Computed values

According to AM05, Zr3Mn2Pd [P4/mmm] (remark: doubtful: the average over energy may be far from the value at the Fermi level itself, and can even change the other way) has an electronic DOS in a window of about ±0.2 eV centered on the Fermi energy of 0.604 states/eV per atom.

At the BEEF-vdW level, Sc4AuAg2In [R-3m] shows an electronic DOS in a window of about ±0.2 eV centered on the Fermi energy of 0.975 states/eV per atom.

According to PBEsol, rhombohedral TiNb₂WC₄ [R3m, rhombohedral] has an electronic DOS in a window of about ±0.2 eV centered on the Fermi energy of 0.345 states/eV per atom, a shear modulus (VRH average) of 215.8 GPa, a Young's modulus (Voigt–Reuss–Hill average) of 529.5 GPa, an elastic modulus C11 of 602.2 GPa, an elastic modulus C12 of 162.5 GPa and an elastic modulus C13 of 205.1 GPa.

At the LDA level, trigonal Ni₂Ga₂Se₅ [P3̄m1, trigonal] shows an electronic DOS in a window of about ±0.2 eV centered on the Fermi energy of 0.369 states/eV per atom, a shear modulus (VRH average) of 24.31 GPa, a Young's modulus (Voigt–Reuss–Hill average) of 62.50 GPa, an elastic modulus C11 of 119.8 GPa, an elastic modulus C12 of 41.92 GPa and an elastic modulus C13 of 21.49 GPa.

According to HSE06, monoclinic Mo₅Ru₃Ni₂ [Cm, monoclinic] (under 10 GPa) has an electronic DOS in a window of about ±0.2 eV centered on the Fermi energy of 0.628 states/eV per atom.

According to optB88-vdW, orthorhombic RuCuAl₂ [Imm2, orthorhombic] has an electronic DOS in a window of about ±0.2 eV centered on the Fermi energy of 0.471 states/eV per atom and an average Fermi velocity of 4.183 10⁵ m/s.

At the r2SCAN+D3(BJ) level, tetragonal Ti₂Cu₃ [P4/nmm, tetragonal] shows an electronic DOS in a window of about ±0.2 eV centered on the Fermi energy of 0.334 states/eV per atom, a spin polarization around the Fermi energy of -2.25 % and a highest spin magnetic moment among all atomic sites of 0.350 Bohr magnetons.

According to AM05, orthorhombic Mo₃Ru₃AgAl [Pmm2, orthorhombic] has an electronic DOS in a window of about ±0.2 eV centered on the Fermi energy of 0.968 states/eV per atom.

According to PBEsol, tetragonal Co₄Ru₅ [I4/mmm, tetragonal] (+1% [110] uniaxial strain) has an electronic DOS in a window of about ±0.2 eV centered on the Fermi energy of 1.230 states/eV per atom, an E_strained − E_unstrained of 1.300 meV atom⁻¹ and a σ_uniaxial (tensile > 0) of 3.587 GPa.

At the PBEsol level, orthorhombic ordered NiGe₀.₅Si₀.₅ [Pmc2₁, orthorhombic] (+1.6% [100] uniaxial strain) (remark: doubtful: the k-mesh, or the interpolation on it, may be too coarse) shows an electronic DOS in a window of about ±0.2 eV centered on the Fermi energy of 0.264 states/eV per atom.

At the r2SCAN level, hexagonal Ga₃O [P6₃22, hexagonal] shows an electronic DOS in a window of about ±0.2 eV centered on the Fermi energy of 0.164 states/eV per atom.

According to PBEsol, orthorhombic Cr₅Ni₃ [Cmmm, orthorhombic] has an electronic DOS in a window of about ±0.2 eV centered on the Fermi energy of 1.016 states/eV per atom, a shear modulus (VRH average) of 97.31 GPa, a Young's modulus (Voigt–Reuss–Hill average) of 260.2 GPa, a Voigt-Reuss-Hill Poisson ratio ν_VRH of 0.337, a longitudinal sound velocity vl (polycrystalline) of 6.879 km/s and a transverse elastic wave velocity in the polycrystal of 3.410 km/s.

At the SCAN level, A15 Cr3Ru [Pm-3n] (remark: doubtful: the average over energy may be far from the value at the Fermi level itself, and can even change the other way) shows an electronic DOS in a window of about ±0.2 eV centered on the Fermi energy of 1.221 states/eV per atom.

According to r2SCAN, cubic barium ruthenate (under 12 GPa) has an electronic DOS in a window of about ±0.2 eV centered on the Fermi energy of 0.262 states/eV per atom, a spin polarization around the Fermi energy of -44.89 % and a highest spin magnetic moment among all atomic sites of 1.437 Bohr magnetons.

According to HSE06, BaBi2 [Fd-3m] has an electronic DOS in a window of about ±0.2 eV centered on the Fermi energy of 0.442 states/eV per atom.

According to SG4, orthorhombic SrCuO₂ [Cmcm, orthorhombic] (under 5 GPa) has an electronic DOS in a window of about ±0.2 eV centered on the Fermi energy of 0.170 states/eV per atom.

According to PBEsol, hexagonal BaZnSi [P6₃/mmc, hexagonal] (biaxial ε∥ = +2.4%, (101̄0) plane) has an electronic DOS in a window of about ±0.2 eV centered on the Fermi energy of 0.378 states/eV per atom, an E_strained − E_unstrained of 8.758 meV atom⁻¹ and an average in-plane normal stress (+ tensile, − compressive) of 2.222 GPa.

According to SCAN+rVV10, ZrTaRu2 [P4/mmm] (+2.4% uniaxial strain along [100], other dimensions held) has an electronic DOS in a window of about ±0.2 eV centered on the Fermi energy of 0.886 states/eV per atom, an average Fermi velocity of 3.208 10⁵ m/s, an E_strained − E_unstrained of 13.34 meV atom⁻¹ and a σ_uniaxial (tensile > 0) of 8.987 GPa.

According to rVV10, orthorhombic NbTa₂Pt₂Al₄ [C222, orthorhombic] (under 4 GPa) has an electronic DOS in a window of about ±0.2 eV centered on the Fermi energy of 0.818 states/eV per atom.

At the r2SCAN level, LaFeO3 [Imma] (+1.6% biaxial strain in the (001) plane, other dimensions held) shows an electronic DOS in a window of about ±0.2 eV centered on the Fermi energy of 0.110 states/eV per atom, a spin polarization around the Fermi energy of -39.21 %, a highest spin magnetic moment among all atomic sites of 4.075 Bohr magnetons, an E_strained − E_unstrained of 6.449 meV atom⁻¹ and an average in-plane normal stress (+ tensile, − compressive) of 5.361 GPa. When unstrained LaFeO3 (Pnma) is measured, the ordered moment is 4.4 μB (for Fe, 110 K, neutron powder diffraction).

At the r2SCAN level, tetragonal VZrCN [P4mm, tetragonal] shows an electronic DOS in a window of about ±0.2 eV centered on the Fermi energy of 0.497 states/eV per atom.

According to HISS, tetragonal Fe₂PdB₂ [P4/mbm, tetragonal] has an electronic DOS in a window of about ±0.2 eV centered on the Fermi energy of 0.225 states/eV per atom, a spin polarization around the Fermi energy of -50.44 % and a highest spin magnetic moment among all atomic sites of 2.966 Bohr magnetons.

According to LAK, tetragonal LaMn₂In₂B [P4/mmm, tetragonal] has an electronic DOS in a window of about ±0.2 eV centered on the Fermi energy of 0.587 states/eV per atom, a spin polarization around the Fermi energy of -9.11 % and a highest spin magnetic moment among all atomic sites of 3.479 Bohr magnetons.

At the mBEEF level, cubic CoNi [Pm3̄m, cubic] shows an electronic DOS in a window of about ±0.2 eV centered on the Fermi energy of 0.966 states/eV per atom, an average Fermi velocity of 3.930 10⁵ m/s, a spin polarization around the Fermi energy of -68.50 % and a highest spin magnetic moment among all atomic sites of 1.984 Bohr magnetons. As measured, CoNi (alloy, Fm-3m) has an ordered moment of 1.8 μB (for Co, neutron diffuse scattering).

According to PBEsol, TiZr7 [Immm] has an electronic DOS in a window of about ±0.2 eV centered on the Fermi energy of 1.170 states/eV per atom.

At the r2SCAN level, cubic ruthenium metal [Pm3̄n, cubic] shows an electronic DOS in a window of about ±0.2 eV centered on the Fermi energy of 1.285 states/eV per atom.

According to r2SCAN+SOC, Sc2Nb2Fe2SiGe3 [Cm] has an electronic DOS in a window of about ±0.2 eV centered on the Fermi energy of 0.645 states/eV per atom.

At the TPSS level, B8 aluminum arsenide (-1% [0001] uniaxial strain) shows an electronic DOS in a window of about ±0.2 eV centered on the Fermi energy of 0.185 states/eV per atom, an average Fermi velocity of 6.801 10⁵ m/s, an E_strained − E_unstrained of 0.562 meV atom⁻¹ and a σ_uniaxial (tensile > 0) of -0.894 GPa.

At the PBEsol level, hexagonal Ti₄SnC₂Se [P6̄m2, hexagonal] (under 10 GPa) shows an electronic DOS in a window of about ±0.2 eV centered on the Fermi energy of 0.398 states/eV per atom.

At the r2SCAN level, Hf6NiGa2 [P-62m] (-1.5% uniaxial strain along [0001], other dimensions held) shows an electronic DOS in a window of about ±0.2 eV centered on the Fermi energy of 0.906 states/eV per atom and a σ_uniaxial (tensile > 0) of -3.375 GPa.

At the r2SCAN level, rhombohedral Sc₄Pd₂AgIn [R3̄m, rhombohedral] (biaxial ε∥ = -1%, (112̄0) plane) shows an electronic DOS in a window of about ±0.2 eV centered on the Fermi energy of 0.626 states/eV per atom, an E_strained − E_unstrained of 1.900 meV atom⁻¹ and an average in-plane normal stress (+ tensile, − compressive) of -1.530 GPa.

According to r2SCAN, tetragonal La₂CuAu₃Sn₄ [P4̄m2, tetragonal] (biaxial ε∥ = +1.6%, (110) plane) has an electronic DOS in a window of about ±0.2 eV centered on the Fermi energy of 0.382 states/eV per atom, an E_strained − E_unstrained of 4.711 meV atom⁻¹ and an average in-plane normal stress (+ tensile, − compressive) of 1.992 GPa.